formula, space group, system, experimental value, theory, remark, calculated smallest direct gap [eV]
WSeTe, "P-6m2, hexagonal", under biaxial strain of +0.75% in the (0001) plane, -, DFT (LDA), -, 0.639
LiF, Fm-3m, +0.8% uniaxial strain along [001], unstrained LiF (Fm-3m): band gap 14.0 eV (approximate value), GW (G₀W₀@LDA), -, 14.02
NaAsSeTe, R3m, on the lattice of NaSbSeTe, -, HSE06@PBE, -, 1.609
ordered MoSe0.5S1.5, "P3m1, trigonal", under biaxial strain of +0.8% in the (0001) plane, -, HSE06@PBE, -, 1.642
Sr2ZrSnO6, "Fm-3m, cubic", -, -, HSE06@PBE, -, 5.958
alpha-PbO2-type tin dioxide, -, at p = 7.5 GPa, "SnO2 (Pbcn): band gap 3.74 eV (film, optical transmission)", HSE06@PBE, -, 3.417
MoSeS, -, sheet, -, HSEsol, -, 2.244
ordered YSc0.5In0.25Ga0.25N2, "Cm, monoclinic", "(001) plane strained biaxially by -3.6%, remaining dimensions unchanged", -, DFT (PBEsol), -, 0.602
BaGeF6, R-3m, "+2.4% biaxial strain in the (0001) plane, other dimensions held", -, hybrid DFT (HSE06), -, 7.830
In3P2As, "Imm2, orthorhombic", -, -, r2SCANh, -, 0.989
Li3Bi (lithium bismuthide), "P63/mmc, hexagonal", uniaxial strain ∥ [0001]: -0.8%, -, PBE0, -, 2.138
MgZn2O3, "Immm, orthorhombic", -, "MgZn2O3 (alloy, P63mc): band gap 3.99 eV (film, optical transmission)", PBE+D3, -, 2.352
CSi9, "I-4, tetragonal", -, -, HSE06@PBE, -, 1.732
rocksalt copper(I) bromide, -, -, "CuBr (cubic, F-43m): band gap 2.94 eV (300 K, direct)", revPBE+D3(BJ), -, 1.506
ordered Ga0.5Al0.5As0.5Sb0.5, "R3m, rhombohedral", lattice fixed to that of GaAlPSb, -, DFT (r2SCAN), -, 1.050
NbReS4, -, atomically thin sheet, -, r2SCAN+SOC, -, 1.381
SnSi2, "P3m1, trigonal", -, -, DFT (PBEsol), doubtful: the gap is so narrow that the bands may be crossed or inverted, 0.087
TeMoO6, P4mm, -, -, DFT (PBE), doubtful: the gap is so narrow that the bands may be crossed or inverted, 1.183
SrZrO3 (strontium zirconate), "Imma, orthorhombic", -, -, DFT (PBE), -, 3.695
hexagonal gallium nitride, -, -, band gap 3.5 eV (wurtzite), hybrid DFT (HSE06), -, 2.979
Ge3Si3N8, R-3m, +1.2% uniaxial strain along [0001], -, HSE06@PBE, -, 3.937
AlB3N4, P-4m2, +3% biaxial strain in the (110) plane, -, DFT (r2SCAN), -, 4.067
cubic SrTiO3, Pm-3m, +0.5% uniaxial strain along [111], "unstrained SrTiO3 (perovskite, Pm-3m): smallest direct gap 3.75 eV (ellipsometry)", hybrid DFT (HSE06), -, 3.753
KAgAlF5, "Pmmm, orthorhombic", under +2.25% shear between [001] and [100], -, r2SCANh, -, 4.892
Sr2TiSnO6, "I4/m, tetragonal", lattice fixed to that of Sr2HfSnO6, -, DFT (PBE), -, 2.394
Ge3N4 (germanium nitride), "I-43d, cubic", at p = 6 GPa, -, PBE0@PBE, -, 4.459
In2AlAsSb2, P3m1, at 6 GPa, -, PBE0, -, 1.031
Ga2Al4As3Sb3, "Cm, monoclinic", -, -, PBE+D3(BJ), -, 0.403
ordered Na0.5Li0.5NbO3, "R3, rhombohedral", under +3% shear between [0001] and [11-20], -, HSE06@PBE, -, 5.991
GaAlN2, P3m1, on the lattice of InAlN2, -, GW (G₀W₀@PBEsol), -, 2.771
ordered W0.5Mo0.5O3, "Cmmm, orthorhombic", at p = 15 GPa, -, HSEsol, -, 1.257
Cs2Ni3P2Br2, "Fmm2, orthorhombic", at p = 2 GPa, -, DFT (PBEsol), -, 1.327